Calculated properties

U3ReO12 (Im-3m), +2.25% biaxial strain in the (110) plane
functional: DFT-PBEsol
D<sub>calc</sub>: 6.675 g cm⁻³
mean NN distance: 1.969 Å
shortest Re nearest-neighbour distance: 1.845 Å
ε<sub>⊥</sub> (normal to the (110) plane): -2.275 %

MnNi (P4/mmm)
functional: DFT-PBEsol
D<sub>calc</sub>: 8.612 g cm⁻³
mean NN distance: 2.478 Å
a-axis lattice constant: 2.478 Å
lattice parameter c: 3.569 Å
average of the 12 shortest interatomic distances from the Ni site: 2.493 Å
observed: a = 2.61, c = 3.49 Å (diffraction)

Al<sub>3</sub>Co<sub>2</sub>Ce (P6/mmm)
functional: DFT-PBEsol
D<sub>calc</sub>: 6.034 g cm⁻³
mean NN distance: 2.575 Å
a-axis lattice constant: 5.212 Å
lattice parameter c: 3.964 Å
average of the 6 shortest interatomic distances from the Co site: 2.489 Å

MnFe4Pd4Ni (P4mm)
functional: DFT-PBEsol
D<sub>calc</sub>: 9.830 g cm⁻³
mean NN distance: 2.596 Å
a-axis lattice constant: 2.662 Å
lattice parameter c: 18.18 Å
average of the 12 shortest interatomic distances from the Pd site: 2.654 Å

Ni3Ag2Cu2 (C2/m)
functional: DFT-PBEsol
D<sub>calc</sub>: 9.857 g cm⁻³
mean NN distance: 2.468 Å
a-axis lattice constant: 8.535 Å
lattice constant b: 2.648 Å
lattice parameter c: 7.751 Å
cell angle beta (conventional cell): 93.53 deg

CoTi<sub>2</sub>N<sub>2</sub> (I4/mmm)
functional: DFT-PBEsol
D<sub>calc</sub>: 6.236 g cm⁻³
mean NN distance: 1.951 Å
a-axis lattice constant: 2.928 Å
lattice parameter c: 11.35 Å
average of the 5 shortest interatomic distances from the Ti site: 2.076 Å

Al2Te2S3 (C2/m)
functional: HSE06+D3
D<sub>calc</sub>: 3.631 g cm⁻³
mean NN distance: 2.432 Å
a-axis lattice constant: 13.67 Å
lattice constant b: 3.717 Å
cell angle beta (conventional cell): 126.8 deg
average of the 4 shortest interatomic distances from the Al site: 2.368 Å

HgCdGe<sub>2</sub>P<sub>3</sub>As (P1)
functional: DFT (r2SCAN)
D<sub>calc</sub>: 5.622 g cm⁻³
mean NN distance: 2.405 Å
a-axis lattice constant: 5.782 Å
lattice constant b: 5.820 Å
lattice parameter c: 6.835 Å
average of the 4 shortest interatomic distances from the Cd site: 2.580 Å

Pd<sub>5</sub>Ba (P6/mmm)
functional: DFT (r2SCAN)
D<sub>calc</sub>: 9.561 g cm⁻³
mean NN distance: 2.788 Å
a-axis lattice constant: 5.552 Å
lattice parameter c: 4.356 Å
Pd-site bond distance averaged over the first neighbor shell: 2.728 Å
observed: density = 9.66 g/cm³ (CaCu5 type, X-ray density, X-ray powder diffraction), a = 5.54, c = 4.33 Å (CaCu5 type, X-ray powder diffraction)

La<sub>2</sub>SiBr<sub>2</sub> (R-3m)
functional: HSE06+D3
D<sub>calc</sub>: 4.580 g cm⁻³
mean NN distance: 3.064 Å
a-axis lattice constant: 4.389 Å
lattice parameter c: 30.36 Å
average of the 6 shortest interatomic distances from the Si site: 3.047 Å

AlLaPAs (Cm)
functional: DFT (r2SCAN)
D<sub>calc</sub>: 4.314 g cm⁻³
mean NN distance: 2.490 Å
a-axis lattice constant: 14.41 Å
lattice constant b: 4.141 Å
lattice parameter c: 7.154 Å
cell angle beta (conventional cell): 101.4 deg

V<sub>2</sub>WS<sub>2</sub>Se<sub>4</sub> (P3m1), AFM stacking of FM (11-20) layers
functional: rev-vdW-DF2
D<sub>calc</sub>: 6.237 g cm⁻³
mean NN distance: 2.458 Å

BiAlKH (P3m1)
functional: DFT (r2SCAN)
D<sub>calc</sub>: 4.351 g cm⁻³
mean NN distance: 2.194 Å
a-axis lattice constant: 4.481 Å
lattice parameter c: 6.059 Å
Al-site bond distance averaged over the first neighbor shell: 1.652 Å

PtCo<sub>3</sub>Pd<sub>3</sub>Mn (P4mm)
functional: DFT-PBEsol
D<sub>calc</sub>: 11.89 g cm⁻³
mean NN distance: 2.549 Å
a-axis lattice constant: 3.733 Å
lattice parameter c: 7.475 Å
average of the 12 shortest interatomic distances from the Pd site: 2.674 Å

half-Heusler BiPdEr
functional: DFT-PBEsol
D<sub>calc</sub>: 10.93 g cm⁻³
mean NN distance: 2.877 Å
a-axis lattice constant: 6.644 Å
average of the 4 shortest interatomic distances from the Bi site: 2.877 Å
observed: a = 6.595 Å (300 K, powder X-ray diffraction)

Ti<sub>2</sub>N<sub>2</sub>O (C2/m)
functional: DFT (r2SCAN)
D<sub>calc</sub>: 4.684 g cm⁻³
mean NN distance: 1.989 Å
a-axis lattice constant: 13.15 Å
lattice constant b: 3.022 Å
lattice parameter c: 7.610 Å
cell angle beta (conventional cell): 100.6 deg

cubic perovskite cesium manganese chloride, +1.5% (001) biaxial strain
functional: DFT-PBEsol
D<sub>calc</sub>: 3.820 g cm⁻³
mean NN distance: 2.716 Å
shortest Cl nearest-neighbour distance: 2.475 Å
maximum first-shell bond length around chlorine: 2.541 Å
ε<sub>⊥</sub> (normal to the (001) plane): -1.119 %
observed: unstrained CsMnCl3 (CsMnCl3 I (rhombohedral, 9-layer), R-3m): density = 3.49 g/cm³ (X-ray density)

V<sub>2</sub>MgO<sub>4</sub> (Cmcm)
functional: DFT (r2SCAN)
D<sub>calc</sub>: 4.713 g cm⁻³
mean NN distance: 1.994 Å
a-axis lattice constant: 2.836 Å
lattice constant b: 9.597 Å
lattice parameter c: 9.846 Å
average of the 6 shortest interatomic distances from the V site: 2.021 Å
observed: V2MgO4 (spinel, Fd-3m): density = 4.246 g/cm³ (X-ray density)

CH4N2Te (P4/nmm)
functional: r2SCAN+D3(BJ)
D<sub>calc</sub>: 2.679 g cm⁻³
mean NN distance: 1.188 Å
a-axis lattice constant: 5.761 Å
lattice parameter c: 6.411 Å
Te-site bond distance averaged over the first neighbor shell: 1.985 Å

Cr2FeN (P63/mmc)
functional: DFT-PBEsol
D<sub>calc</sub>: 7.659 g cm⁻³
mean NN distance: 2.075 Å
a-axis lattice constant: 2.612 Å
lattice parameter c: 12.76 Å
average of the 3 shortest interatomic distances from the Cr site: 1.941 Å

RhMn<sub>3</sub>Nb<sub>2</sub> (P6<sub>3</sub>/mmc)
functional: DFT (r2SCAN)
D<sub>calc</sub>: 9.303 g cm⁻³
mean NN distance: 2.470 Å
a-axis lattice constant: 4.746 Å
lattice parameter c: 8.301 Å
average of the 12 shortest interatomic distances from the Rh site: 2.669 Å

Al2B2P3N (P3m1)
functional: DFT (r2SCAN)
D<sub>calc</sub>: 2.846 g cm⁻³
mean NN distance: 1.968 Å
a-axis lattice constant: 3.314 Å
lattice parameter c: 11.20 Å
average of the 4 shortest interatomic distances from the N site: 1.965 Å

Pd<sub>2</sub>Ba<sub>2</sub>SeS<sub>3</sub> (P-1)
functional: DFT (r2SCAN)
D<sub>calc</sub>: 5.174 g cm⁻³
mean NN distance: 2.578 Å
a-axis lattice constant: 6.903 Å
lattice constant b: 8.520 Å
lattice parameter c: 8.535 Å

WNi7 (Fm-3m)
functional: DFT (r2SCAN)
D<sub>calc</sub>: 11.09 g cm⁻³
mean NN distance: 2.506 Å
a-axis lattice constant: 7.088 Å
average of the 12 shortest interatomic distances from the Ni site: 2.506 Å

Hf<sub>3</sub>TiS<sub>6</sub>Se<sub>2</sub> (R-3m)
functional: DFT (r2SCAN)
D<sub>calc</sub>: 5.641 g cm⁻³
mean NN distance: 2.512 Å
a-axis lattice constant: 7.412 Å
lattice parameter c: 17.33 Å
average of the 6 shortest interatomic distances from the Hf site: 2.578 Å

MgIn2AlSn2 (Ibam)
functional: DFT (r2SCAN)
D<sub>calc</sub>: 5.718 g cm⁻³
mean NN distance: 2.930 Å
a-axis lattice constant: 6.549 Å
lattice constant b: 14.11 Å
lattice parameter c: 6.518 Å
average of the 12 shortest interatomic distances from the Al site: 3.131 Å

Co7PtNi2 (P3m1)
functional: DFT (r2SCAN)
D<sub>calc</sub>: 10.61 g cm⁻³
mean NN distance: 2.446 Å
a-axis lattice constant: 2.540 Å
lattice parameter c: 20.30 Å
average of the 12 shortest interatomic distances from the Pt site: 2.616 Å

TbNiBi (F-43m)
functional: DFT-PBEsol
D<sub>calc</sub>: 10.83 g cm⁻³
mean NN distance: 2.769 Å
a-axis lattice constant: 6.395 Å
average of the 4 shortest interatomic distances from the Tb site: 2.769 Å
observed: a = 6.413 Å (polycrystal, powder X-ray diffraction)

BiLaKCsTe<sub>4</sub> (P2/m)
functional: hybrid DFT (HSE06)
D<sub>calc</sub>: 5.236 g cm⁻³
mean NN distance: 3.329 Å
a-axis lattice constant: 8.109 Å
lattice constant b: 4.664 Å
lattice parameter c: 9.052 Å
cell angle beta (conventional cell): 107.4 deg

Ca2LaPt2PdGa3 (Amm2), at 9 GPa
functional: DFT (r2SCAN)
D<sub>calc</sub>: 9.084 g cm⁻³
mean NN distance: 2.701 Å
shortest Ca nearest-neighbour distance: 2.874 Å
maximum first-shell bond length around calcium: 3.211 Å
volume strain ε<sub>V</sub>: -8.292 %

Al<sub>2</sub>Mg<sub>2</sub>O<sub>5</sub> (P6<sub>3</sub>/mmc)
functional: DFT (r2SCAN)
D<sub>calc</sub>: 3.329 g cm⁻³
mean NN distance: 1.906 Å
a-axis lattice constant: 3.110 Å
lattice parameter c: 21.75 Å
Al-site bond distance averaged over the first neighbor shell: 1.934 Å

Al<sub>7</sub>Cu<sub>2</sub>Co<sub>5</sub> (Cmmm)
functional: DFT-PBEsol
D<sub>calc</sub>: 6.206 g cm⁻³
mean NN distance: 2.451 Å
a-axis lattice constant: 4.061 Å
lattice constant b: 28.52 Å
lattice parameter c: 2.822 Å
average of the 8 shortest interatomic distances from the Co site: 2.463 Å